hcp Co in P63/mmc
functional: MEAM (force field)
atomic volume: 11 A^3/atom
expt.: volume = 11.08 Å³/atom (diffraction)